Compound	Space group	Case	Method	Remark	Bulk modulus [GPa]	observed
MoCu<sub>2</sub>Al	P4/mmm	-	PBEsol	-	182	-
W<sub>4</sub>Pd<sub>5</sub>Pt<sub>3</sub>	C2	-	PET-OMat-S (machine-learned potential)	-	241	-
NbNiSi	Imm2	-	SevenNet-0 (machine-learned potential)	-	172	-
BiAgSe<sub>2</sub>	P-42<sub>1</sub>m	-	r²SCAN	-	42	-
Sr2NiAuAl4	Amm2	-	MACE-MPA-0 (machine-learned potential)	-	57	-
Gd2Cu2S5	P42/m	-	PBEsol	-	79	-
RbIrS<sub>2</sub>	P6<sub>3</sub>/mmc	-	PET-OMat-S (machine-learned potential)	-	64	-
WRe<sub>4</sub>Al	F-43m	-	MACE-MPA-0 (machine-learned potential)	-	334	-
La3AuN3	P4/mmm	-	PBEsol	-	130	-
Ti<sub>2</sub>FeRuCo<sub>2</sub>Al<sub>2</sub>	P-4m2	-	r²SCAN	-	211	-
Ni3AgCu2	P3m1	-	MACE-MPA-0 (machine-learned potential)	-	149	-
SrSnTi<sub>2</sub>O<sub>6</sub>	R3	-	PBEsol	-	83	-
LiCoFeO<sub>3</sub>	C2	-	rigid-ion Morse (force field)	doubtful	180	-
Na<sub>2</sub>CdPbO<sub>4</sub>	P2/m	-	MACE-MPA-0 (machine-learned potential)	-	73	-
Co5Ti6	Immm	on the lattice of Co5Al6	PBEsol	-	246	-
Sc<sub>2</sub>AlN<sub>3</sub>	Cmc2<sub>1</sub>	-	PET-OMAD-S (machine-learned potential)	-	164	-
In<sub>3</sub>Ga<sub>3</sub>P<sub>5</sub>As	P3m1	-	PET-MAD-S 1.6 (machine-learned potential)	-	68	-
Rb<sub>3</sub>NiH<sub>6</sub>	Fm-3m	-	r²SCAN	-	21	-
NbCu3	Fm-3m	-	r²SCAN	-	176	-
AgSbTe<sub>2</sub>	Cmmm	-	PBEsol	-	62	AgSbTe2 (rocksalt (B1), disordered Ag/Sb, Fm-3m): bulk modulus = 45 GPa (powder, 300 K, high-pressure X-ray diffraction)
UFe6Ge6	P6/mmm	-	SevenNet-l3i5 (machine-learned potential)	-	148	-
Sc4SnSe3	Cmmm	-	HISS	-	82	-
CoNi<sub>12</sub>Li<sub>3</sub>	P4/mmm	-	r²SCAN	-	161	-
Ta<sub>8</sub>Ru<sub>3</sub>Mg	P4/mmm	-	MACE-MPA-0 (machine-learned potential)	-	185	-
Ba3MnBi2O9	P-3m1	-	PBEsol	-	134	-
Sc<sub>3</sub>Cd<sub>2</sub>In	P4/mmm	-	BEEF-vdW	-	64	-
L12 LaSn<sub>3</sub>	Pm-3m	-	MACE-MPA-0 (machine-learned potential)	-	52	bulk modulus = 51.5 GPa (295 K, from elastic constants of the neutron phonon dispersion)
Pt	Fm-3m	-	EAM (force field)	-	281	bulk modulus = 278.3 GPa (fcc)
Sc<sub>2</sub>InTe	P6<sub>3</sub>/mmc	fixed Sc<sub>2</sub>InSe cell	PET-OMat-S (machine-learned potential)	-	87	-
ordered V<sub>3</sub>Te<sub>0.5</sub>Se<sub>0.5</sub>	P-3	-	MACE-MPA-0 (machine-learned potential)	-	136	-
LaAgZn<sub>2</sub>Si	Imm2	-	PET-OMAD-S (machine-learned potential)	-	85	-
rock-salt LaS	Fm-3m	-	WC	-	91	bulk modulus = 83 GPa (fcc)